First-principles data

PtGeNi2Si4 (space group P2/m)
functional: SevenNet-l3i5 (machine-learned potential)
lowest zone-centre optic mode frequency (negative when imaginary): 34.53 cm-1

hexagonal gadolinium oxide
functional: DFT-PBE
bulk modulus B: 133 GPa
observed: Gd2O3 (cubic C-type, Ia-3): bulk modulus = 118 GPa (Birch-Murnaghan fit with free pressure derivative 13.9, uncertainty 21 GPa, high-pressure XRD)

Ga$_{7}$N$_{4}$As$_{3}$ (space group R3m, #160)
functional: DFT-PBE
heat of formation: -0.07 eV atom⁻¹

SnGe3 (space group P-4m2)
functional: DFT (LDA)
remark: without LO-TO splitting
maximum zone-center phonon frequency (no LO-TO splitting): 263 cm-1

RuVCN (space group P6$_{3}$mc, #186)
functional: DFT-r2SCAN
mean density of states in a window of roughly ±0.2 eV centred on E$_{F}$: 0.645 states/eV per atom

matlockite-type SrFCl (space group P4/nmm)
functional: DFT-PBE
V/N: 20.5 Å³ per atom
observed: volume = 19.74 Å³/atom (diffraction)

AgInTe$_{2}$ (silver indium telluride) (space group R3m, #160), -0.8% (11-20) biaxial strain
functional: DFT-PBE
unit-cell edge length a: 4.651 angstrom
unit-cell edge length c: 22.30 angstrom
ρ: 5.654 g cm⁻³
mean nearest-neighbor separation: 2.796 angstrom
shortest bond length from In to its first coordination sphere: 2.761 angstrom
longest In–neighbour distance in the first coordination sphere: 2.958 angstrom
observed: unstrained AgInTe2 (chalcopyrite, I-42d): density = 6.12 g/cm³ (X-ray)

CdZnO2 (space group P3m1)
functional: HSE03
computed electronic band gap: 0.94 eV

Ge$_{4}$NBr$_{4}$Cl, 2D slab
functional: SCAN
remark: doubtful
ionisation energy: 5.87 eV

ThB$_{2}$C (space group R-3m, #166)
functional: DFT-r2SCAN
computed electronic band gap: 0.00 eV

Co3S4 (space group Fd-3m), +2.25% biaxial strain in the (001) plane
functional: DFT-PBEsol
remark: doubtful
lowest zone-centre optic mode frequency (negative when imaginary): 109.0 cm-1

La-Mn-Zn compound LaMnZn$_{2}$ (space group P4/mmm, #123), -2.25% (001) biaxial strain, out-of-plane dimension fixed
functional: DFT-PBEsol
mean density of states in a window of roughly ±0.2 eV centred on E$_{F}$: 0.733 states/eV per atom
average v$_{F}$: 3.893 10⁵ m/s
spin polarization around the Fermi energy: -8.00 %
maximum site-projected spin moment: 3.254 Bohr magnetons
strain energy E$_{s}$: 8.157 meV atom⁻¹
average in-plane normal stress (+ tensile, − compressive): -3.253 GPa

As$_{2}$S$_{3}$ (arsenic trisulfide) (space group C2/m, #12), at the lattice parameters of As$_{2}$Se$_{3}$
functional: PET-MAD-S 1.6+D3(BJ) (machine-learned potential)
remark: without LO-TO splitting
maximum zone-center phonon frequency (no LO-TO splitting): 370 cm-1

TiCu$_{3}$O$_{4}$ (titanium copper oxide) (space group P2/m, #10), pressurized to 1.5 GPa
functional: DFT-HSE06
maximum site-projected spin moment: 0.725 Bohr magnetons

WPdGe2 (space group P21)
functional: DFT-PBE
ρ: 11.43 g cm⁻³
mean nearest-neighbor separation: 2.564 angstrom
unit-cell edge length a: 5.008 angstrom
length of lattice vector b: 4.902 angstrom
unit-cell edge length c: 5.161 angstrom
cell angle beta (conventional cell): 92.24 °

InGa$_{2}$Al$_{2}$As$_{5}$ (indium gallium aluminum arsenide) (space group Imm2, #44)
functional: DFT-PBE
harmonic mean of the directional hole effective masses: 0.340 m_0

ordered Hf$_{0.5}$Ti$_{0.5}$O$_{2}$ (space group I-4m2, #119), -3% (100) biaxial strain, out-of-plane dimension fixed
functional: DFT-PBEsol
computed E$_{g}$ (direct): 2.508 eV

In$_{2}$Ga$_{2}$PSb$_{3}$ (space group Amm2, #38), +1.6% (001) biaxial strain
functional: DFT-PBE
V/N: 31.5 Å³ per atom

Pt-Mn-Ga compound Pt$_{2}$MnGa (space group Fm-3m, #225)
functional: MS2
total magnetic moment per atom: 1.06 μB/atom

Au3Cu4 (space group Imm2), -2% biaxial strain in the (001) plane
functional: DFT-PBEsol
mean density of states in a window of roughly ±0.2 eV centred on E$_{F}$: 0.283 states/eV per atom
strain energy E$_{s}$: 5.754 meV atom⁻¹

CsBrF6 (space group R-3), -2.25% uniaxial strain along [0001]
functional: PET-OMat-S (machine-learned potential)
V/N: 19.3 Å³ per atom
observed: unstrained CsBrF6 (R-3): volume = 17.48 Å³/atom (diffraction)

TiMoSe$_{3}$Te (space group P3m1, #156)
functional: PBE+D3(BJ)
V/N: 21.3 Å³ per atom

HfVNb$_{2}$N$_{4}$ (hafnium vanadium niobium nitride) (space group P2/m, #10), at the lattice parameters of HfTaNb$_{2}$N$_{4}$
functional: DFT (LDA)
total magnetic moment per atom: 0.05 μB/atom

Bi$_{2}$O$_{2}$Te (bismuth oxytelluride) (space group I4/mmm, #139)
functional: DFT-PBEsol
single-crystal elastic constant C33: 104.2 GPa
single-crystal elastic constant C44: 33.19 GPa

Hf$_{4}$Ni$_{7}$Ge$_{6}$ (hafnium nickel germanide) (space group Im-3m, #229)
functional: DFT-PBEsol
V/N: 14.0 Å³ per atom

CsCl-type nickel monoaluminide
functional: LAK
remark: without LO-TO splitting
maximum zone-center phonon frequency (no LO-TO splitting): 343 cm-1

Ir-Pd compound IrPd$_{3}$ (space group P-6m2, #187)
functional: RPBE
DOS at E$_{F}$: 1.767 states/eV per atom

Ga$_{5}$P$_{2}$As$_{2}$Sb (space group Imm2, #44)
functional: GFN1-xTB (tight binding)
V/N: 24.3 Å³ per atom

HfOsSi (space group P-62m), +2.4% uniaxial strain along [11-20], other dimensions held
functional: DFT-r2SCAN
remark: doubtful: the average over energy may be far from the value at the Fermi level itself, and can even change the other way
mean density of states in a window of roughly ±0.2 eV centred on E$_{F}$: 0.413 states/eV per atom

FeCoB$_{2}$ (iron cobalt boride) (space group Pmn2$_{1}$, #31)
functional: DFT-PBEsol
heat of formation: -0.43 eV atom⁻¹

GaAlO$_{3}$ (gallium aluminum oxide) (space group R3c, #161), +1% (0001) biaxial strain, out-of-plane dimension fixed
functional: DFT-PBE
harmonic mean of the directional hole effective masses: 1.583 m_0

ordered InTe$_{0.5}$Se$_{0.5}$, 2D slab, +2% in-plane uniaxial strain perpendicular to the shortest lattice vector, other dimensions fixed
functional: DFT (LDA)
remark: doubtful
conduction band minimum below the vacuum level: 4.43 eV